When TiMoS2Te2 (space group P-6m2) (+1.5% biaxial strain in the (0001) plane) is calculated with PBE+D3(BJ), the strain perpendicular to the (0001) plane is -0.871 %. When CoFeSi4 (space group R-3m) is calculated with PET-OMat-S (machine-learned potential), the heat of formation is -0.35 eV atom⁻¹. We ran PET-OMAD-S (machine-learned potential) on ordered In0.8Al0.2P (space group Cm) and found that its volume per atom is 24.3 A^3/atom. When PtRhW6 (space group P4/mmm) (+1% (001) biaxial strain) is calculated with LDA, the density of states N(E) averaged over approximately E_F ± 0.2 eV is 0.912 states/eV per atom. When PtCu3 (space group C2/m) (-2.25% biaxial strain in the (100) plane, other dimensions held) is calculated with MACE-MPA-0 (machine-learned potential), the total energy per atom referenced to zero strain is 16.84 meV per atom and the direction-averaged in-plane stress σ_ip (positive for tension) is -9.867 GPa. When Fe7Pd (space group Cmmm) is calculated with EAM (force field), the volume per atom is 12.1 A^3/atom. When Al4P2AsSb (space group Pmm2) (-2% (010) biaxial strain) is calculated with r2SCAN, the computed bandgap is 0.65 eV. When SnLiCsN2 (space group P-4m2) is calculated with PET-OMat-S (machine-learned potential), the volume per atom is 19.8 A^3/atom. We ran HSE06 on AlAgCs2F6 (space group Fm-3m) and found that its computed minimum direct band gap is 5.647 eV. We ran LDA on Zr2CS2 (space group I4/mmm) and found that its volume per atom is 19.3 A^3/atom. When Al2BiTiO6 (space group R3) is calculated with PET-OMat-S (machine-learned potential), the B_0 is 162 GPa. When Ti2AlAuO6 (space group Pmm2) (at 10 GPa) is calculated with PBEsol (remark: doubtful), the hole conductivity effective mass (directional harmonic mean) is 2.135 m0. We ran LDA on MnNaAs (space group P4/nmm) (+2.4% (110) biaxial strain) (remark: doubtful: the gap is so narrow that the bands may be crossed or inverted) and found that its computed minimum direct band gap is 0.142 eV. When Ga3AlP2Sb2 (space group Amm2) is calculated with PET-MAD-S 1.6 (machine-learned potential), the elastic-constant Debye temperature T_D is 321.9 K. We ran r2SCAN on Ga4CoTh (space group Cmcm) (-1.5% [001] uniaxial strain) and found that its total energy per atom referenced to zero strain is 1.492 meV per atom and its axial stress under uniaxial loading (tensile positive) is -1.887 GPa. We ran r2SCAN+D3(BJ) on AlB3N4 (space group Imm2) and found that its CBM effective mass is 0.64 m0. When Al3Zr2NbN6 (space group P3m1) is calculated with revPBE, the density of states N(E) averaged over approximately E_F ± 0.4 eV is 0.189 states/eV per atom. We ran MACE-MPA-0 (machine-learned potential) on Ni2PdCo3 (space group P3m1) (remark: without LO-TO splitting) and found that its highest-frequency Γ mode without LO–TO splitting is 257 cm^-1. When InAlSb2 (space group I-42d) (+3% biaxial strain in the (001) plane) is calculated with PBEsol (remark: without LO-TO splitting), the highest-frequency Γ mode without LO–TO splitting is 292 cm^-1. We ran HSEsol on an ultrathin sheet of Bi2S3 and found that its computed bandgap is 2.11 eV. When rocksalt SnAs (at 1 GPa) is calculated with MACE-MPA-0 (machine-learned potential), the volume per atom is 23.6 A^3/atom. When ordered Zr0.75Hf0.25O2 (space group I-42m) is calculated with PBEsol, the relative energy vs. P-4m2 ordering is -0.143 meV per atom. We ran LDA on pyrite CuS2 and found that its computed bandgap is 0.00 eV. Experimentally, CuS2 (Pa-3) has a band gap of 0 eV (pyrite, a metal, no gap). We ran SCAN on ordered Ge0.375Sn0.375Si0.25 (space group Cm) and found that its N(E_F) is 0.025 states/eV per atom. We ran PBE on HfZr2TiO8 (space group P-42m) and found that its heat of formation is -3.35 eV atom⁻¹. We ran PBE on Ga5InP5As (space group P3m1) (+1% [0001] uniaxial strain) (remark: doubtful) and found that its one-third of the trace of the high-frequency dielectric tensor is 11.61. We ran MACE-MPA-0+D3(BJ) (machine-learned potential) on TiZrPb2O6 (space group R3m) (-1% (0001) biaxial strain) and found that its total energy per atom referenced to zero strain is 2.376 meV per atom and its direction-averaged in-plane stress σ_ip (positive for tension) is -2.803 GPa. We ran PBEsol on AlYO3 (space group R32) (+2.4% [1-100] uniaxial strain) and found that its strain averaged over the two transverse directions is -0.816 %. When RuFe (space group Pm-3m) is calculated with r2SCAN (remark: not the ground state; doubtful), the heat of formation is 0.07 eV atom⁻¹. We ran LDA on Al2TiLa3O9 (space group P4/mmm) and found that its density of states N(E) averaged over approximately E_F ± 0.4 eV is 0.188 states/eV per atom and its maximum spin magnetic moment on a single atom is 0.000 Bohr magnetons. We ran LDA on diamond (C) and found that its volume per atom is 5.5 A^3/atom. As measured, it has a volume of 5.67 Å³/atom (diffraction). When CdI2-type HfS2 (-3% (0001) biaxial strain, out-of-plane dimension fixed) is calculated with PBE+D3(BJ), the avg. NN distance r_NN is 2.518 Å, the minimum distance from Hf to its nearest neighbors is 2.518 Å and the distance from Hf to its farthest first-shell neighbor is 2.518 Å.